compound, symmetry, theory, calculated least direct gap [eV], calculated band gap with spin-orbit coupling [eV], density [g/cm³], energy above competing phases [meV/atom], experimental value
TlCuSe, P4/nmm, HSEsol, 1.42, 0.40, 8.53, -1, "TlCuSe (P4/nmm): band gap = 0.56 eV (polycrystal, doped, Arrhenius fit of Hall carrier density)"